First-principles data

compound & symmetry & case & measured & theory & remark & result \\
\hline
ZrSSe & P21/m & +0.75% biaxial strain in the (100) plane & - & GW (G₀W₀@PBE) & - & calculated min. direct gap 1.655 eV \\
BaMgSe$_2$ & P6$_3$/mmc & - & - & LDA & - & effective mass of electrons 0.18 m_e \\
SnMo$_4$S$_3$Se$_7$ & P3m1 & - & - & r2SCAN & - & density of states within about 0.4 eV of the Fermi energy 0.505 states/eV per atom \\
AlSb (aluminum antimonide) & - & -0.75% (110) biaxial strain & - & AM05 & - & strain energy 1.135 meV atom⁻¹; half-trace of the in-plane stress tensor (compression negative) -0.840 GPa \\
1T-silicon ditelluride & - & +1.2% (0001) biaxial strain & - & rVV10 & - & lowest zone-center optical phonon frequency (negative if imaginary) 75.87 cm⁻¹ \\
HSbS$_2$ & C2/m & +0.8% (010) biaxial strain & - & BEEF-vdW & - & calculated min. direct gap 1.609 eV \\
K4H2ClBr & P2/m & -1.5% biaxial strain in the (001) plane & - & PBEsol & - & lowest zone-center optical phonon frequency (negative if imaginary) 56.46 cm⁻¹ \\
SrN3F & P21/m & - & - & BEEF-vdW & doubtful & hole eff. mass (directional harmonic avg.) 2.716 m_e \\
CuPt-ordered GaAlAs2 & R3m & at 1.5 GPa & - & PBEsol & - & cell volume per atom 22.4 Å³/atom \\
Ca4Au4As3P & Cm & - & - & PET-OMat-S+D3(BJ) (machine-learned potential) & - & v$_t$ (polycrystal) 2.120 km/s; elastic-constant Debye temperature T$_D$ 254.0 K \\
Hf2SnS3Se3 & P3m1 & - & - & LDA & - & cell volume per atom 22.2 Å³/atom \\
La$_2$HfN & Immm & - & - & WC & doubtful: it includes the strain energy of another functional's geometry & heat of formation -0.82 eV per atom \\
ordered In$_{0.25}$Ga$_{0.75}$P & Pm & - & - & r2SCAN & - & cell volume per atom 21.6 Å³/atom \\
WN & Pm-3m & - & WN (phase not stated): Young's modulus 390 GPa (single crystal) & PBEsol & - & density of states within about 0.2 eV of the Fermi energy 0.285 states/eV per atom; modulus of rigidity (Hill average) 238.4 GPa; modulus of elasticity (Hill average) 590.2 GPa; C11 856.1 GPa; C12 134.7 GPa; C44 179.7 GPa \\
zinc-blende cobalt mononitride & - & uniaxial ε_[110] = -4.5%, ε$_⊥$ = 0 & - & PBEsol+DMFT & - & largest paramagnetic-state d-shell local moment at long times 0.238 Bohr magnetons; largest equal-time local magnetic moment of any d shell 1.608 Bohr magnetons; quasiparticle mass renormalization 1.401 \\
chalcopyrite copper indium telluride & - & - & band gap 1.06 eV & HSE06 & - & calculated band gap E$_g$ 1.04 eV \\
rocksaline MgMoN$_2$ & - & - & - & HSE06 & - & heat of formation -0.94 eV per atom \\
N2H8AtCl & F-43m & at 1.5 GPa & - & r2SCAN & without LO-TO splitting & top zone-centre optical mode 3270 cm⁻¹ \\
Au (gold) & - & ε_[111] = +0.75%, uniaxial & - & LDA & - & basal-plane ρλ 8.480 10⁻¹⁶ Ω m²; ρ$_0$ × λ (∥ c) 8.570 10⁻¹⁶ Ω m² \\
Sr$_2$YAgSe$_4$ & P2/m & P = 4 GPa & - & r2SCAN & - & longest Y bond length in the first coordination shell 2.861 Å; relative change in volume ΔV/V$_0$ -6.277 % \\
Li$_2$CdI$_4$ & C2/m & - & - & PBEsol & - & v$_t$ (polycrystal) 1.133 km/s; elastic-constant Debye temperature T$_D$ 118.3 K \\
face-centered tetragonal indium & - & -1.5% (100) biaxial strain & unstrained In (I4/mmm): plasma energy 10.9 eV (unrestricted Drude plus two-Lorentz fit) & r2SCAN+SOC & - & density of states within about 0.2 eV of the Fermi energy 0.388 states/eV per atom; mean Fermi velocity ⟨v$_F$⟩ 16.77 10⁵ m/s; free-carrier plasma energy averaged over all directions 10.73 eV; mean ρ$_0$ × λ over crystal directions 7.363 10⁻¹⁶ Ω m²; half-trace of the in-plane stress tensor (compression negative) -0.983 GPa \\
TaV$_5$Rh$_2$ & P-4m2 & - & - & PBEsol & - & lowest zone-center optical phonon frequency (negative if imaginary) 121.9 cm⁻¹; ab-plane electron-phonon resistivity at 300 K 33.14 μΩ-cm; phonon-induced electrical resistivity in the c direction at 300 K 32.76 μΩ-cm; EPC constant λ 0.361; electron MFP at 300 K 4.813 nm \\
ordered Ba$_2$ZnSb$_{0.5}$As$_{0.5}$Bi & Cm & - & - & PBEsol & without LO-TO splitting & top zone-centre optical mode 205 cm⁻¹ \\
CaScSb & P4/nmm & - & - & r2SCAN+SOC & - & calculated band gap E$_g$ 0.00 eV \\
ZrAl$_2$Ge & I4/mmm & - & - & MS2 & - & calculated band gap E$_g$ 0.00 eV \\
CuGa$_4$AlTe$_8$ & P-42m & - & - & mTASK & doubtful & hole eff. mass (directional harmonic avg.) 0.849 m_e \\
Si$_2$CGe & I-42d & (001) plane strained biaxially by -2.25%, remaining dimensions unchanged & - & r2SCAN & - & mean nearest-neighbor separation 2.018 Å; minimum first-shell distance around Ge 2.317 Å; longest Ge bond length in the first coordination shell 2.317 Å \\
MgMoRu$_2$ & P4/mmm & - & - & MS-PBEl & - & density of states within about 0.2 eV of the Fermi energy 0.482 states/eV per atom; mean Fermi velocity ⟨v$_F$⟩ 3.868 10⁵ m/s \\
InPt$_2$Si$_2$ & C2/m & - & - & PET-OMAD-S (machine-learned potential) & - & modulus of rigidity (Hill average) 49.06 GPa; modulus of elasticity (Hill average) 132.2 GPa; Poisson's ratio (Voigt–Reuss–Hill average) 0.347; longitudinal sound speed in the polycrystalline material 4.364 km/s; v$_t$ (polycrystal) 2.112 km/s; elastic-constant Debye temperature T$_D$ 275.1 K \\
YRuCu & Imma & - & - & PET-OMat-S (machine-learned potential) & - & modulus of rigidity (Hill average) 40.64 GPa; modulus of elasticity (Hill average) 109.8 GPa; Poisson's ratio (Voigt–Reuss–Hill average) 0.351; longitudinal sound speed in the polycrystalline material 4.663 km/s; v$_t$ (polycrystal) 2.233 km/s; elastic-constant Debye temperature T$_D$ 289.5 K \\
Ga$_3$BP$_4$ & P-4m2 & - & - & rSCAN & - & effective mass of electrons 0.35 m_e \\